With hybrid DFT (HSE06), we obtain for BAl4Sb5 (Cm) (remark: without LO-TO splitting) an ω_max(Γ) of 541 cm^-1.
Calculations on ScIn2AlN4 (Amm2) with DFT (PBEsol) (remark: without LO-TO splitting) yield an ω_max(Γ) of 642 cm^-1.
Calculations on GaAlP2 (C2/m) with r²SCAN+D3(BJ) (remark: without LO-TO splitting) yield an ω_max(Γ) of 477 cm^-1.
With DFT (PBEsol), we obtain for B4N2PAs (P3m1) (remark: without LO-TO splitting) an ω_max(Γ) of 1017 cm^-1.
With DFT (PBEsol), we obtain for Ca3WO6 (tricalcium tungstate) (C2/m) (uniaxial [100] strain of +3%, laterally clamped) (remark: without LO-TO splitting) an ω_max(Γ) of 791 cm^-1. In experiments on unstrained Ca3WO6 (P21/c), the highest zone-centre phonon is 811 cm⁻¹ (powder, Raman).
With DFT (PBEsol), we obtain for B7NAs6 (R3) (remark: without LO-TO splitting) an ω_max(Γ) of 811 cm^-1.
Calculations on Li2CdSnBr6 (R3) with hybrid DFT (HSE06) (remark: without LO-TO splitting) yield an ω_max(Γ) of 218 cm^-1.
With DFT (PBEsol), we obtain for TaO (tantalum monoxide) (P4/nmm) (same cell size and shape as VO) (remark: without LO-TO splitting) an ω_max(Γ) of 663 cm^-1.
Calculations on ScRhZnAu (Pmmm) with DFT (PBEsol) (remark: without LO-TO splitting) yield an ω_max(Γ) of 254 cm^-1.
Calculations on MgHg3S4 (P-43m) with DFT (PBEsol) (remark: without LO-TO splitting) yield an ω_max(Γ) of 327 cm^-1.
With BEEF-vdW, we obtain for HfSe2Br2 (C2/m) (remark: without LO-TO splitting) an ω_max(Γ) of 305 cm^-1.
With MACE-MPA-0 (machine-learned potential), we obtain for Nb4Rh4Sn3Sb (P-43m) (on the lattice of Nb4Rh4Bi3Sb) (remark: without LO-TO splitting) an ω_max(Γ) of 189 cm^-1.
With DFT (r2SCAN), we obtain for Mg2ScPd3 (P4/mmm) (-1.5% uniaxial strain along [110]) (remark: without LO-TO splitting) an ω_max(Γ) of 301 cm^-1.
With hybrid DFT (HSE06), we obtain for HgNi (Pm-3m) ((001)-plane biaxial strain: -1.5%) (remark: without LO-TO splitting) an ω_max(Γ) of 184 cm^-1.
With HSE06+D3(BJ), we obtain for ZrPt2S2Se4 (P3m1) (remark: without LO-TO splitting) an ω_max(Γ) of 340 cm^-1.
With DFT (PBEsol), we obtain for NiCo2Cd3 (P4/mmm) (remark: without LO-TO splitting) an ω_max(Γ) of 222 cm^-1.
Calculations on Rb2Sr2AsSb (P4mm) with PET-MAD-S 1.6 (machine-learned potential) (remark: without LO-TO splitting) yield an ω_max(Γ) of 150 cm^-1.
Calculations on NiCu4 (I4/m) ((001)-plane biaxial strain: -2.4%) with DFT (r2SCAN) (remark: without LO-TO splitting) yield an ω_max(Γ) of 262 cm^-1.
With HSE06+D3(BJ), we obtain for SnS2 (tin disulfide) (R-3m) ((0001) plane strained biaxially by +1.6%, remaining dimensions unchanged) (remark: without LO-TO splitting) an ω_max(Γ) of 365 cm^-1. Experimentally, unstrained SnS2 (P-3m1) has a highest zone-centre phonon of 339 cm⁻¹ (single crystal, room-temperature far-infrared reflectivity).
Calculations on Hf2AlC (R3m) with DFT (PBEsol) (remark: without LO-TO splitting) yield an ω_max(Γ) of 616 cm^-1.
Calculations on Sr2ScO3Cl (P4/nmm) (-1.5% strain applied along the [110] axis) with DFT (r2SCAN) (remark: without LO-TO splitting) yield an ω_max(Γ) of 656 cm^-1.
With PET-OMat-S (machine-learned potential), we obtain for InAl4P4Sb (R3m) (-3% uniaxial strain along [11-20]) (remark: without LO-TO splitting) an ω_max(Γ) of 443 cm^-1.
With DFT (PBEsol), we obtain for Hf5Te (C2/m) (remark: without LO-TO splitting) an ω_max(Γ) of 147 cm^-1.
With vdW-DF2, we obtain for MgZn3O4 (P-4m2) (remark: without LO-TO splitting) an ω_max(Γ) of 568 cm^-1.